Computed values

compound & space group & case & functional & remark & theoretical band gap [eV] & measured \\
\hline
CsRbPtI$_6$ & #216 & -1.6% biaxial strain in the (111) plane & HSE06@PBE & - & 1.13 & - \\
strontium stannate & #74 & at 2.5 GPa & HSE06@PBE & - & 3.55 & SrSnO3 (Pnma): optical gap = 3.88 eV (298 K, direct allowed, undoped sample, UV-visible absorption) \\
ordered Sc$_{0.25}$Ga$_{0.75}$N & #187 & - & LAK & - & 1.63 & - \\
LaYAl$_2$O$_6$ & #121 & - & HSE06@PBE & - & 5.43 & - \\
MgZn5O6 & P3m1 & -1% biaxial strain in the (0001) plane & HSE06@PBE & - & 2.80 & - \\
rock-salt silver bromide & - & at 4 GPa & LDA & - & 0.40 & AgBr (Fm-3m) at ambient pressure: band gap = 2.5 eV (powder, UV-vis diffuse reflectance) \\
Zn2SnGeO6 & R3 & - & HSE06@PBE & - & 3.86 & - \\
GeTiO$_4$ & #150 & on the lattice of GeSiO4 & HSE03 & - & 5.26 & - \\
antifluorite potassium sulfide & - & - & LDA & - & 2.31 & - \\
GaAlBN$_3$ & #156 & - & MS2 & - & 3.18 & - \\
Sr$_2$ZrSnO$_6$ & #87 & - & HSE06@PBE & - & 6.04 & - \\
Li$_2$Pd & #191 & - & r²SCAN & - & 0.00 & - \\
AlB$_3$P$_4$ & #25 & at 1.5 GPa & HSE & - & 0.52 & - \\
PtLiSi & #216 & +3% biaxial strain in the (001) plane & r²SCAN & - & 0.00 & - \\
BiSbO4 & P-4m2 & at 12 GPa & PBE+D3 & - & 0.00 & - \\
Sr$_2$HfSnO$_6$ & #83 & - & HSE06@PBE & - & 4.96 & - \\
Rh2O3(III)-type indium oxide & - & +2.25% shear strain between [100] and [001] & PBE0 & doubtful: the step to a band edge, which was taken from another method's bands, may not hold here & 3.34 & unstrained In2O3 (Ia-3): band gap = 2.93 eV (single crystal, photoelectron spectroscopy) \\
TiWO$_5$ & #107 & on the lattice of SnWO5 & TASK & - & 1.32 & - \\
4H-silicon carbide & #186 & started as P63mc & revPBE+D3(BJ) & - & 2.27 & band gap = 3.26 eV (4H, 300 K) \\
ordered In$_{0.5}$Ga$_{0.5}$N & #156 & +1.5% biaxial strain in the (10-10) plane & GGA-PBEsol & doubtful: the gap is so narrow that the bands may be crossed or inverted & 0.11 & In0.5Ga0.5N (alloy, wurtzite, P63mc): band gap = 1.75 eV (film, 295 K, optical absorption) \\
aluminum & - & started as fcc & r2SCAN+rVV10 & - & 0.00 & band gap = 0 eV (a metal, no gap) \\
W3ReSe8 & P-6m2 & +1.6% uniaxial strain along [11-20] & HSE & - & 0.00 & - \\
La2Pt2O7 & Fd-3m & - & HSE06@PBE & - & 2.46 & - \\
Rb$_2$TaNbO$_6$ & #123 & - & GW (G₀W₀@PBE) & - & 2.53 & - \\